Compound  Space group  Functional  Result  lab value
KReH2Br8  P-1, No. 2  HSE  calculated least direct gap 0.66 eV  -
Bi2FePdO6  P21/c, No. 14  HSE  calculated least direct gap 1.80 eV  -
Ba3CaMo2O9  C2, No. 5  HSE  calculated least direct gap 1.37 eV  -
C14H13AgF6N5P  P-1, No. 2  HSE  calculated least direct gap 3.14 eV; calculated band gap with spin-orbit coupling 3.10 eV  -
Na8TiAs4  Fd-3m, No. 227  HSE  calculated least direct gap 1.77 eV; calculated band gap with spin-orbit coupling 1.73 eV  -
Na3AuO3  P42/mnm, No. 136  r²SCAN  calculated least direct gap 2.42 eV; calculated band gap with spin-orbit coupling 2.31 eV  -
MgVO3  Pnma  HSE  calculated least direct gap 2.04 eV  -
ordered Mg0.8Zn0.2O  C2/m, No. 12  HSE  calculated least direct gap 5.77 eV; calculated band gap with spin-orbit coupling 5.40 eV  -
K2HfSeS2  Cmcm  HSE  calculated least direct gap 2.38 eV; calculated band gap with spin-orbit coupling 2.37 eV; calculated least direct gap with spin-orbit coupling 2.37 eV  -
KTlZrS3  P21/m, No. 11  HSE  calculated least direct gap 1.77 eV; calculated band gap with spin-orbit coupling 1.68 eV; calculated least direct gap with spin-orbit coupling 1.76 eV  -
C8H6N3NaO2  C2/c, No. 15  HSE  calculated least direct gap 4.24 eV; calculated band gap with spin-orbit coupling 4.06 eV  -
MgGeF6  R-3  HSE  calculated least direct gap 8.73 eV; calculated band gap with spin-orbit coupling 8.72 eV  -
niobium oxyphosphate  Pnma, No. 62  HSE  calculated least direct gap 4.91 eV; calculated band gap with spin-orbit coupling 4.85 eV  -
KTl2Co2F7  C2, No. 5  HSE  calculated least direct gap 4.24 eV; calculated band gap with spin-orbit coupling 4.04 eV  -
oxygen  P42/mnm, No. 136  r2SCAN+rVV10  calculated least direct gap 2.66 eV  -
RbNaNpCl6  P-31c  HSE  calculated least direct gap 3.72 eV  -
lithium yttrium molybdate  P-1, No. 2  HSE  calculated least direct gap 4.74 eV; calculated band gap with spin-orbit coupling 4.70 eV  -
Ba3GeO5  I4/mcm, No. 140  r²SCAN  calculated least direct gap 3.64 eV  -
Fr2PoBr2Cl4  I4/mmm, No. 139  HSE  calculated least direct gap 3.92 eV; calculated band gap with spin-orbit coupling 2.57 eV; calculated least direct gap with spin-orbit coupling 2.97 eV  -
germanium monosulfide  Imm2, No. 44  HSE  calculated least direct gap 1.95 eV; calculated band gap with spin-orbit coupling 0.87 eV  GeS (Pnma): smallest direct gap 1.7 eV (single crystal, 20 K, photoreflectance), band gap 1.6 eV
SrCaSn2Te4  P2/m  HSE  calculated least direct gap 1.55 eV; calculated band gap with spin-orbit coupling 1.36 eV; calculated least direct gap with spin-orbit coupling 1.36 eV  -
TlIn2GaSe4  I222, No. 23  HSE  calculated least direct gap 0.58 eV; calculated band gap with spin-orbit coupling 0.47 eV; calculated least direct gap with spin-orbit coupling 0.47 eV  -
C14H18F6N2O2  P-1  HSE  calculated least direct gap 5.69 eV; calculated band gap with spin-orbit coupling 5.63 eV  -
RbSr(BH4)3  Pna21, No. 33  HSE  calculated least direct gap 7.15 eV; calculated band gap with spin-orbit coupling 7.15 eV  -